Simulation summary

Ag2GeS3 (Cc), -1.5% biaxial strain in the (001) plane by HSE → calculated energy gap 1.33 eV; vs observed: unstrained Ag2GeS3 (Cmc21): band gap 1.98 eV (optical absorption edge)
L12 Pd3Sn (Pm-3m), +3% biaxial strain in the (111) plane, other dimensions held by HSE → calculated energy gap 0.00 eV
TiPdSi (P63mc, hexagonal) by HSEsol → calculated energy gap 0.00 eV
TlNbF8 (Amm2, orthorhombic) by DD-r²SCANH → calculated energy gap 5.52 eV
MnGe (P213, cubic), ferromagnetic alignment by PBEsol+SOC → calculated energy gap 0.00 eV; vs observed: MnGe (P213): band gap 0 eV (a metal, no gap)
K2HfHF5 (Amm2), at 16 GPa by B3PW91 → calculated energy gap 7.43 eV
Cs2KRbMg2Cd2Sb4 (Fmm2), +2.4% uniaxial strain along [100], other dimensions held by HSE → calculated energy gap 0.73 eV
Cu2ZnSiSSe3 (Cm, monoclinic), 50% unlike-species pairs, Cm ordering by evGW0@r²SCAN → calculated energy gap 1.59 eV
FeCu3 (I4/mmm, tetragonal), in the unit cell of FeIr3 by HSE03 → calculated energy gap 0.00 eV
PtIn2GeO6 (R3, rhombohedral), +2.4% axial strain in the [0001] direction by HISS+SOC → calculated energy gap 1.19 eV
Li2CuBiS4 (I-42m, tetragonal) by HSE → calculated energy gap 0.57 eV
Nb2Se (P4/nmm, tetragonal), biaxial ε_∥ = +2%, (001) plane by DFT-LDA → calculated energy gap 0.00 eV